First-principles data

## CuInO2 (P3m1)
PBE results
density: 6.072 g/cm³
mean distance to the nearest neighbour: 2.086 Å
lattice constant a: 3.477 Å
lattice constant c: 5.495 Å
mean distance from the In site to its 4 nearest neighbours: 2.141 Å

## TiN, uniaxial strain ε = +0.5% along [001]
MEAM (force field) results
remark: without LO-TO splitting
highest zone-center phonon: 464 cm-1

## Sr3Ni2MoO9 (P63/mmc)
r²SCAN results
magnetic moment: 0.13 μB/atom

## Sn2FeMn5 (Amm2, no. 38), -2.4% biaxial strain parallel to (010)
PET-OMat-S (machine-learned potential) results
energy relative to the unstrained cell: 12.63 meV/atom
mean in-plane stress, positive in tension: -5.904 GPa

## V4N (Pm-3m, no. 221)
PBEsol results
density of states within about 0.2 eV of the Fermi level: 1.220 states/eV per atom

## δ′-NbN (P63/mmc)
PET-OMat-S (machine-learned potential) results
remark: without LO-TO splitting
highest zone-center phonon: 643 cm-1

## Mn3FeNi4 (Cmmm)
PBE results
density of states within about 0.2 eV of the Fermi level: 0.804 states/eV per atom
spin polarisation near the Fermi level: -59.81 %
largest spin moment on one atom: 3.490 μB

## zinc-blende CdS (F-43m), -1% biaxial strain in the (001) plane
PET-OMat-S (machine-learned potential) results
volume: 26.0 Å³/atom
observed: unstrained CdS (F-43m): volume = 24.81 Å³/atom (diffraction)